Task: estimate the r2SCAN meta-GGA result for hexagonal HfN (space group P6_3/mmc).
Answer: elastic shear modulus 190 GPa and E-modulus 464 GPa
Experiment gives HfN (Fm-3m) a shear modulus of 141 GPa (isotropic average). Experiment gives HfN (rock salt, Fm-3m) a Young's modulus of 498 GPa (orientation average from single-crystal elastic constants).

Q: What does GGA-PBEsol give for hexagonal Y3SiN2 (space group P6_3/mmc)?
A: The elastic shear modulus is 84 GPa and the E-modulus is 208 GPa.

Task: estimate the r²SCAN+rVV10 result for monoclinic La2Ti2O7.
Answer: elastic shear modulus 73 GPa and E-modulus 189 GPa

Q: What does r2SCAN meta-GGA give for La2Pt3Si (space group Pmm2)?
A: The elastic shear modulus is 25 GPa and the E-modulus is 69 GPa.

Q: What does r2SCAN meta-GGA give for tetragonal Ta4NiB (space group P4/mcc)?
A: The elastic shear modulus is 140 GPa and the E-modulus is 352 GPa.

Task: estimate the r2SCAN meta-GGA result for orthorhombic CaMg4Ga2 (space group Cmmm).
Answer: elastic shear modulus 27 GPa and E-modulus 67 GPa

Task: estimate the r2SCAN meta-GGA result for chalcopyrite CuAlTe2.
Answer: elastic shear modulus 27 GPa and E-modulus 70 GPa

Task: estimate the r2SCAN meta-GGA result for tetragonal ordered MgTe0.2Se0.8 (space group I-4m2).
Answer: elastic shear modulus 17 GPa and E-modulus 45 GPa

Task: estimate the r2SCAN meta-GGA result for Sr3NiPtO6 (space group R-3c).
Answer: elastic shear modulus 63 GPa and E-modulus 162 GPa

Q: What does r2SCAN meta-GGA give for orthorhombic Pr2Pd3Al5 (space group Ibam)?
A: The elastic shear modulus is 40 GPa and the E-modulus is 107 GPa.

Task: estimate the r²SCAN+rVV10 result for Ba6Bi13Se26 (space group Pm).
Answer: elastic shear modulus 20 GPa and E-modulus 52 GPa

Task: estimate the r2SCAN meta-GGA result for tetragonal Hf2AuSb3 (space group P-4m2).
Answer: elastic shear modulus 44 GPa and E-modulus 117 GPa

Task: estimate the r2SCAN meta-GGA result for VMnB3 (space group Cmcm).
Answer: elastic shear modulus 232 GPa and E-modulus 538 GPa

Task: estimate the r2SCAN meta-GGA result for Cu2ZnGeSe2S2 (space group C2).
Answer: elastic shear modulus 33 GPa and E-modulus 87 GPa

Q: What does r²SCAN+rVV10 give for rhombohedral EuErTe2 (space group R-3m)?
A: The elastic shear modulus is 32 GPa and the E-modulus is 81 GPa.

Task: estimate the r2SCAN meta-GGA result for orthorhombic Na2CrO4 (space group Cmcm).
Answer: elastic shear modulus 22 GPa and E-modulus 57 GPa

Q: What does r2SCAN meta-GGA give for orthorhombic Ba2Ce2O5 (space group Pbam)?
A: The elastic shear modulus is 30 GPa and the E-modulus is 80 GPa.

Q: What does r²SCAN+U give for orthorhombic Mn2SiO4 (space group Pnma)?
A: The elastic shear modulus is 53 GPa and the E-modulus is 140 GPa.
As measured, it has a shear modulus of 54.6 GPa (ultrasonic resonance).

Task: estimate the r2SCAN meta-GGA result for cubic Gd3In5O12 (space group Ia-3d).
Answer: elastic shear modulus 57 GPa and E-modulus 150 GPa

Q: What does GGA-PBEsol give for triclinic Sr7Zr8Sb(BO3)16 (space group P-1)?
A: The elastic shear modulus is 45 GPa and the E-modulus is 117 GPa.

Q: What does r2SCAN meta-GGA give for hexagonal ZrNiGa (space group P-62m)?
A: The elastic shear modulus is 84 GPa and the E-modulus is 213 GPa.

Q: What does r2SCAN meta-GGA give for rhombohedral AuAl31O48 (space group R3)?
A: The elastic shear modulus is 155 GPa and the E-modulus is 386 GPa.

Task: estimate the r2SCAN meta-GGA result for pyrite-type OsSe2.
Answer: elastic shear modulus 118 GPa and E-modulus 289 GPa

Task: estimate the r2SCAN meta-GGA result for Ti3MoRe2 (space group Cmmm).
Answer: elastic shear modulus 44 GPa and E-modulus 125 GPa